compound	symmetry	case	measured	theory	remark	result
rhombohedral Zn3Cd2SSe4	R3m	-	-	HISS	-	effective mass of electrons 0.15 m_e
orthorhombic AlInB2Sb3P	Pmm2	-	-	DFT (r2SCAN)	-	V/N 22.5 Å³ per atom
SrAg2S2	P-3m1	-	-	SevenNet-0 (machine-learned potential)	-	V/N 22.8 Å³ per atom
orthorhombic SnGe5Si2	Cmm2	-	-	DFT-LDA	-	V/N 23.2 Å³ per atom
NaCaP	P4/nmm	-	-	DFT (r2SCAN)	-	computed bandgap 1.80 eV
tetragonal vanadium tantalum boride (VTa2B2)	P4/mbm	-	-	DFT (r2SCAN)	-	ρab (phonon-limited, 300 K) 10.84 μΩ·cm; c-axis electron-phonon resistivity at 300 K 7.755 μΩ·cm; λep 0.170; electron mean free path at 300 K 16.56 nm
tetragonal indium gallium telluride (InGaTe2)	P4/mmm	at 3 GPa	-	DFT (PBEsol)	-	electron-phonon resistivity at 300 K 18.0 μΩ·cm
W2IrRu	I4/mmm	on the lattice of W2IrCo	-	DFT (r2SCAN)	without LO-TO splitting	highest-frequency Γ mode without LO–TO splitting 238 cm^-1
orthorhombic EuMg2Au intermetallic	Cmcm	-	-	DFT (r2SCAN)	-	computed bandgap 0.00 eV
rhombohedral Ge4SSeTe2	R3m	-	-	HSE03	-	computed smallest valence-to-conduction band gap at the same k-point 0.852 eV; hole conductivity effective mass (directional harmonic mean) 0.300 m_e
Gd3RhZn2	P4/mmm	-	-	DFT (PBEsol)	-	crystallographic density Dx 9.142 g/cc; mean NN distance 3.001 angstrom; unit-cell parameter a 3.505 angstrom; cell length c 10.43 angstrom; first-shell ⟨d⟩ at the Gd site 3.177 angstrom
rhombohedral titanium platinum nitride (Ti2PtN)	R-3m	on the lattice of Ti2RhN	-	HISS	-	electronic density of states near the Fermi level (within about 0.2 eV) 0.375 states/eV per atom; average electron speed at the Fermi level 5.451 10⁵ m/s
chalcopyrite MgSiAs2	I-42d	+1.6% biaxial strain in the (100) plane, other dimensions held	unstrained MgSiAs2 (I-42d): band gap = 1.83 eV	GLLB-SC	-	computed bandgap 2.37 eV
triclinic Fe8Ga2AlZn intermetallic	P-1	-	-	BEEF-vdW	doubtful: it includes the strain energy of another functional's geometry	mixing enthalpy with respect to C2/m Fe4GaAl and C2/m Fe4GaZn -2.234 meV atom⁻¹
tetragonal Ta2Zr2Ru intermetallic	I4/mmm	-	-	DFT (PBEsol)	-	crystallographic density Dx 11.61 g/cc; mean NN distance 2.823 angstrom; unit-cell parameter a 3.141 angstrom; cell length c 18.71 angstrom; average of the 8 shortest interatomic distances from the Zr site 3.060 angstrom
MgSiO3 post-perovskite	Cmcm	-1% uniaxial strain along [010]	-	DFT (r2SCAN)	-	strain energy 1.196 meV atom⁻¹; uniaxial stress (+ tensile, − compressive) -4.220 GPa
Sn2Pb2CGe3	Pmm2	-	-	MS2	doubtful: it includes the strain energy of another functional's geometry	formation enthalpy 0.54 eV/atom
monoclinic Ga2In2TeSeS2	Cm	-	-	revPBE0+SOC	doubtful: it includes the strain energy of another functional's geometry	mixing enthalpy with respect to Cm Ga4TeSeS2 and Cm In4TeSeS2 10.54 meV atom⁻¹
ScIn3GaN5	R3m	-0.75% biaxial strain in the (0001) plane	-	DFT (PBEsol)	-	computed smallest valence-to-conduction band gap at the same k-point 0.473 eV
Ba2GaNbO6	Fm-3m	-	-	DFT-LDA	-	direction-averaged optical dielectric constant 5.172; static refractive index n(0) averaged over directions 2.274; signed birefringence (nε − nω) 0.000
orthorhombic rubidium copper vanadium sulfide (RbCu2VS4)	Ama2	+4.5% shear strain between [100] and [010]	-	DFT (r2SCAN)	without LO-TO splitting	highest-frequency Γ mode without LO–TO splitting 484 cm^-1
monoclinic AuCsTe2Se	C2/c	-	-	hybrid DFT (HSE06)	-	computed bandgap 1.34 eV
monoclinic Sn2HfSe4Te2	C2/m	-	-	rVV10	-	V/N 30.0 Å³ per atom
cubic ScIrRhGa intermetallic	F-43m	-	-	DFT (r2SCAN)	-	formation enthalpy -0.97 eV/atom
InAsO4	Cmcm	-	-	DFT (PBEsol)	without LO-TO splitting	highest-frequency Γ mode without LO–TO splitting 871 cm^-1
β-HgCu2I4	I-42m	+3% uniaxial strain along [001], other dimensions held	-	hybrid DFT (HSE06)	without LO-TO splitting	highest-frequency Γ mode without LO–TO splitting 123 cm^-1
monoclinic magnesium zinc cadmium selenide (MgZn5CdSe7)	Cm	-	-	r2SCAN+rVV10	-	formation enthalpy -0.89 eV/atom
cubic cesium palladium hydride (CsPd2H)	Fd-3m	-	-	MACE-MPA-0 (machine-learned potential)	-	polycrystalline shear modulus in the Voigt-Reuss-Hill approximation 15.08 GPa; polycrystalline Young's modulus (Hill) 41.64 GPa; elastic tensor component C11 74.26 GPa; elastic tensor component C12 50.33 GPa; elastic tensor component C44 17.60 GPa; ν (Hill average) 0.381
BeCdGeO4	I-4	-	-	MACE-MPA-0+D3(BJ) (machine-learned potential)	-	formation enthalpy -2.01 eV/atom
cubic Al3BN4	P-43m	+0.5% biaxial strain in the (110) plane	-	DFT (r2SCAN)	-	crystallographic density Dx 3.305 g/cc; mean NN distance 1.742 angstrom; shortest B–neighbor distance in the first coordination shell 1.658 angstrom; longest center-to-vertex distance in the B coordination polyhedron 1.668 angstrom; strain along the (110) plane normal -0.231 %
ScGaAl2N4	R3m	+1.5% biaxial strain in the (0001) plane	-	DFT (r2SCAN)	-	strain energy 6.314 meV atom⁻¹; mean in-plane stress (negative in compression) 5.844 GPa
orthorhombic strontium tin oxide (Sr2SnO4)	Cmce	-1% biaxial strain in the (100) plane	-	rigid-ion Morse (force field)	doubtful; without LO-TO splitting	highest-frequency Γ mode without LO–TO splitting 768 cm^-1